Experimentally, unstrained PbTe (rocksalt, Fm-3m) has a highest zone-centre phonon of 25.81 cm⁻¹ (single crystal, 100 K, inelastic neutron scattering). CHGNet 0.3.0 (machine-learned potential) gives altaite (PbTe) (-1.5% uniaxial strain along [111]) (remark: without LO-TO splitting) a highest zone-center phonon of 27 cm-1.
r2SCAN+rVV10 predicts that SbB<sub>2</sub>N<sub>3</sub> in #193 has a computed smallest direct gap of 0.924 eV.
DFT (LDA) predicts that RuCo2 in C2/m has a computed band gap of 0.0 eV.
DFT (PBEsol) gives NbWGe2Si2 in Cm (-2% biaxial strain in the (001) plane) a density of states within about 0.2 eV of the Fermi level of 0.281 states/eV per atom, an energy relative to the unstrained cell of 15.35 meV/atom and a mean in-plane stress, positive in tension of -8.452 GPa.
In experiments on BaZrO3 (Pm-3m), the smallest direct gap is 5.3 eV (cubic perovskite, Gamma-Gamma). vdW-DF-cx gives cubic BaZrO<sub>3</sub> in #221 a computed smallest direct gap of 3.332 eV.
DFT (PBEsol) predicts that LiAu<sub>2</sub> in #164 (+1.2% biaxial strain in the (0001) plane) has a density of states within about 0.2 eV of the Fermi level of 0.255 states/eV per atom, a mean Fermi velocity of 11.82 10⁵ m/s and a mean in-plane stress, positive in tension of 3.489 GPa.
DFT (PBE) gives MoSn2 in I4/mmm an elastic Debye temperature of 362.2 K.
PET-OMat-S (machine-learned potential) gives FeTaN<sub>2</sub> in #187 a shear modulus (Hill average) of 73.48 GPa, a Young's modulus (Hill average) of 201.6 GPa, an elastic constant C11 of 510.4 GPa, an elastic constant C12 of 178.2 GPa, an elastic constant C13 of 105.8 GPa and an elastic constant C33 of 556.0 GPa.